Crystal & Space group & Case & Functional & Remark & Result & measured \\
\hline
B1 calcium oxide & - & P = 4 GPa & LDA & without LO-TO splitting & highest phonon wavenumber at q = 0 (without LO–TO splitting) 313 1/cm & CaO (Fm-3m) at ambient pressure: highest zone-centre phonon 295 cm⁻¹ (infrared dielectric response) \\
Rb$_2$ClF & P4/mmm & - & PBEsol & - & Debye temperature derived from elastic moduli 192.4 K & - \\
TiRuGe & P4/nmm & - & PBEsol & - & length of lattice vector a 3.945 Å; lattice parameter c 6.067 Å; volumetric mass density 7.793 g/cc; mean distance to the closest neighbouring atom 2.580 Å & - \\
Pt (platinum) & Fm-3m & - & LAK & - & cell volume per atom 16.1 Å3/atom & volume 15.09 Å³/atom (diffraction) \\
TaNb2CN2 & P-6m2 & - & PET-MAD-S 1.6 (machine-learned potential) & without LO-TO splitting & highest phonon wavenumber at q = 0 (without LO–TO splitting) 724 1/cm & - \\
half-Heusler ZrCoAs & - & - & AM05 & - & E$_{form}$ -0.90 eV per atom & - \\
Cu & Fm-3m & -1.6% biaxial strain in the (001) plane & r2SCAN & - & phonon-limited in-plane resistivity ρ$_{ab}$ at 300 K 1.665 uOhm cm; phonon-limited electrical resistivity ρ$_c$ at 300 K 1.655 uOhm cm; e-ph coupling constant 0.123; electron MFP at 300 K 40.67 nm & unstrained Cu (Fm-3m): resistivity 1.72 μΩ cm (bulk), electron–phonon coupling constant 0.13 (average over Fermi surface); unstrained Cu (fcc, Fm-3m): resistivity 1.71 μΩ cm (300 K) \\
ScInN$_2$ & R3m & - & PET-OMat-S (machine-learned potential) & - & Hill shear modulus 47.65 GPa; E$_{VRH}$ 127.1 GPa; elastic modulus C$_{11}$ 211.7 GPa; elastic modulus C$_{12}$ 97.02 GPa; elastic modulus C$_{13}$ 78.26 GPa; elastic modulus C$_{33}$ 214.3 GPa & - \\
Ti3CN & R3m & - & PW91 & doubtful: it includes the strain energy of another functional's geometry & E$_{form}$ -1.28 eV per atom & - \\
TaVMoC$_2$ & R3m & - & PET-OMat-S (machine-learned potential) & without LO-TO splitting & highest phonon wavenumber at q = 0 (without LO–TO splitting) 664 1/cm & - \\
TaSiB2 & R-3m & on the lattice of TaSiC2 & r2SCAN & - & density of states within about 0.2 eV of the Fermi energy 0.446 states/eV per atom; average v$_F$ 6.444 10⁵ m/s; intraband plasma frequency ω$_p$ (isotropic average) 7.687 eV; ω$_p$ (basal plane) 7.787 eV; Drude plasma energy ħω_p along the c axis 7.484 eV; product of resistivity and electron mean free path, averaged over directions 6.126 10⁻¹⁶ Ω m² & - \\
Li$_4$Mg$_3$ZnAs$_4$ & P-43m & - & PBEsol & - & calculated E$_{gap}$ 1.18 eV & - \\
InB$_3$N$_4$ & P-43m & - & PET-OMat-S (machine-learned potential) & - & compression modulus 254 GPa & - \\
hexagonal zinc sulfide & - & under biaxial strain of +3% in the (0001) plane & revPBE+D3(BJ) & - & cell volume per atom 20.5 Å3/atom & unstrained ZnS (P63mc): volume 19.81 Å³/atom (diffraction) \\
GaAlP$_2$ & P-4m2 & - & PBEsol on HSE06 bands with spin–orbit coupling & - & isotropic average of the electron mobility at T = 300 K 232.0 cm² V⁻¹ s⁻¹; in-plane (basal) electron mobility at 300 K 183.1 cm² V⁻¹ s⁻¹; 300 K electron mobility along the crystallographic c-axis 329.8 cm² V⁻¹ s⁻¹; hole mobility μ$_h$ at 300 K (averaged over directions) 133.6 cm² V⁻¹ s⁻¹; basal-plane hole mobility at 300 K 135.7 cm² V⁻¹ s⁻¹; μ$_h$,c (300 K) 129.4 cm² V⁻¹ s⁻¹ & - \\
NiAgCu$_2$ & P4/mmm & - & MACE-MPA-0 (machine-learned potential) & - & elastic modulus C$_{44}$ 82.93 GPa; VRH Poisson's ratio 0.335; polycrystalline longitudinal sound velocity 4.574 km s⁻¹; polycrystalline transverse sound velocity 2.281 km s⁻¹; Debye temperature derived from elastic moduli 322.3 K & - \\
wurtzite SiGe & P6$_3$mc & under biaxial strain of +1.2% in the (0001) plane & GFN1-xTB (tight binding) & - & cell volume per atom 23.6 Å3/atom & - \\
trigonal lithium niobate & - & - & PBE & - & cell volume per atom 11.0 Å3/atom & volume 10.62 Å³/atom (diffraction) \\
NaLi$_3$H$_4$ & Pm-3m & - & PET-OMAD-S (machine-learned potential) & - & Hill shear modulus 22.37 GPa; E$_{VRH}$ 56.36 GPa; maximum zone-centre phonon frequency ω$_{max}$ of the modelled cell 1094 1/cm; VRH Poisson's ratio 0.260; polycrystalline longitudinal sound velocity 8.185 km s⁻¹; polycrystalline transverse sound velocity 4.664 km s⁻¹ & - \\
Ti (titanium) & P6/mmm & (0001) plane strained biaxially by -1.5%, remaining dimensions unchanged & PET-OMat-S (machine-learned potential) & without LO-TO splitting & highest phonon wavenumber at q = 0 (without LO–TO splitting) 214 1/cm & - \\
wurtzite magnesium telluride & P6$_3$mc & - & PBE+D3 & - & calculated lowest direct band-gap energy E$_{dir}$ 2.588 eV & band gap 3.49 eV (β, wurtzite, direct) \\
cubic boron arsenide & F-43m & under biaxial strain of +3% in the (001) plane & PBE+D3(BJ) & - & calculated E$_{gap}$ 0.64 eV & unstrained BAs (cubic (zinc blende), F-43m): band gap 1.82 eV (single crystal, 300 K, UV-visible absorption) \\
Zn2STe & P-4m2 & +1.5% biaxial strain in the (001) plane & PBEsol+D3(BJ)+U & - & strain energy 2.327 meV atom⁻¹; mean in-plane stress σ$_∥$ (positive = tensile) 1.157 GPa & - \\
2H-silver & - & - & WC & - & density of states within about 0.2 eV of the Fermi energy 0.281 states/eV per atom & - \\
KInS$_2$ & R-3m & - & HSE06@PBE & - & calculated lowest direct band-gap energy E$_{dir}$ 3.127 eV & - \\
W7Ta & P-4m2 & - & LDA & - & density of states within about 0.2 eV of the Fermi energy 0.432 states/eV per atom & - \\
AuGa$_2$ & Fm-3m & - & WC & - & density of states within about 0.2 eV of the Fermi energy 0.308 states/eV per atom; average v$_F$ 11.35 10⁵ m/s & - \\
B2 PdCu & Pm-3m & +3% biaxial strain in the (110) plane, other dimensions held & LDA & doubtful & density of states within about 0.2 eV of the Fermi energy 0.693 states/eV per atom & - \\
NaCl-type sodium bromide & - & under biaxial strain of -0.5% in the (110) plane & PET-MAD-S 1.6 (machine-learned potential) & - & cell volume per atom 26.2 Å3/atom & unstrained NaBr (Fm-3m): volume 26.64 Å³/atom (diffraction) \\
W$_3$Ag & Pm-3m & - & r2SCAN & - & cell volume per atom 15.9 Å3/atom & - \\
InAg$_2$Sb & P-6m2 & - & PBEsol & - & basal-plane ρλ 11.21 10⁻¹⁶ Ω m²; ρ$_{0λ}$ along c 16.16 10⁻¹⁶ Ω m² & - \\
CsO3Cl & R3m & - & PBEsol & - & average electron effective mass 1.45 mₑ & - \\